First-principles data

compound, symmetry, experimental value, method, average volume per atom [Å³/atom]
F5Mn3O, "Cmmm, No. 65", -, r2SCAN+U, 12.4
NbMnCoAl, F-43m, -, DFT (r2SCAN), 12.9
Li7O6Tc, "R3, No. 146", -, DFT (r2SCAN), 8.9
B6Co21Sb2, "Fm-3m, No. 225", volume = 10.25 Å³/atom (diffraction), DFT (r2SCAN), 10.0
Rb2CuTe2, C2/m, -, r2SCAN+rVV10, 35.8
As2BaFeRu, "I-4m2, No. 119", -, DFT (r2SCAN), 21.2
K3HoBi2Se6, C2/m, -, r2SCAN+rVV10, 29.4
CsS4SiTm, "P2_12_12_1, No. 19", volume = 26.38 Å³/atom (diffraction), r2SCAN+rVV10, 25.9
BLaRh2, "P6_222, No. 180", -, DFT (r2SCAN), 16.6
Al5La3Ni, "P-62m, No. 189", -, DFT (r2SCAN), 22.9
N2O11Sr2Ti6, "Cm, No. 8", -, DFT (r2SCAN), 12.5
C8H5F3N2, P32, -, r2SCAN+rVV10, 10.2
MgAu6In, Amm2, -, DFT (r2SCAN), 17.8
C10H8MnO6, "C2/c, No. 15", -, r2SCAN+rVV10, 10.1
Lu5Co4Ge10, P4/mbm, -, DFT (r2SCAN), 17.0
AuRbSSe2U, "C2/m, No. 12", -, r2SCAN+rVV10, 27.3
Ir4Sc3Zn, "R-3m, No. 166", -, DFT (r2SCAN), 15.8
TlCa2AcTe4, P2/m, -, r2SCAN+rVV10, 35.4
Tl2Sc2ZrSe6, C2/m, -, r2SCAN+rVV10, 27.4
C24H34N2O12, "P-1, No. 2", -, r2SCAN+rVV10, 8.9
BaGa9Mn2, "P6/mmm, No. 191", -, DFT (r2SCAN), 18.8
Ba2Ca9Sr3, "Immm, No. 71", -, DFT (r2SCAN), 50.7
CsI6PuTl2, "P1, No. 1", -, r2SCAN+rVV10, 48.8
Cl4InNaTl2, "P2/m, No. 10", -, r2SCAN+rVV10, 29.4